Simulation summary

* epsilon-Ti2N in #136, ε_biax = +1.2% in the (110) plane: SevenNet-l3i5 (machine-learned potential) mean atomic volume 12.6 Å³ per atom [experimental value: unstrained Ti2N (P42/mnm): volume = 12.37 Å³/atom (diffraction)]
* Mn2FePtNi8 in Cm, -0.8% biaxial strain in the (100) plane: PBEsol unit-cell parameter a 8.762 Å, b lattice parameter 4.991 Å, unit cell dimension c 6.097 Å, density ρ 10.34 g/cm³, mean nearest-neighbour distance 2.458 Å, shortest Pt–neighbor distance in the first coordination shell 2.495 Å
* La3Ca3As2PS3 in #8: r²SCAN+D3(BJ) hole eff. mass (directional harmonic avg.) 0.664 m_e
* Co6TaGe5 in #65: PBEsol formation energy per atom -0.17 eV per atom
* HfInNaF6 in #149, ε_biax = +3% in the (10-10) plane: AK13 hole eff. mass (directional harmonic avg.) 2.318 m_e
* Ga2BaP2O7 in #155: HSE06 (remark: doubtful: the cell's symmetry or starting geometry may have kept it from a lower structure) mean atomic volume 17.0 Å³ per atom
* Mn4Ni5 in I4/mmm, -1.5% biaxial strain in the (001) plane: PBEsol (remark: not the ground state) total magnetic moment per atom 1.58 μ_B/atom
* Ag3Au8 in #12, ε_biax = +3% in the (001) plane: vdW-DF-cx energy relative to the unstrained structure 9.318 meV/atom, average in-plane normal stress (+ tensile, − compressive) 2.670 GPa
* GaCe in #63, ε_biax = +2% in the (001) plane: PBEsol total magnetic moment per atom 0.45 μ_B/atom
* Fe3Mn in #166: PET-OMat-S (machine-learned potential) mean atomic volume 11.2 Å³ per atom
* Sr3As2O4Te2 in #166: HISS+SOC calculated direct gap E_g,dir 2.335 eV
* Ca2CdSbBi in #36: SOGGA (remark: doubtful: the gap is so narrow that the bands may be crossed or inverted) calculated direct gap E_g,dir 0.079 eV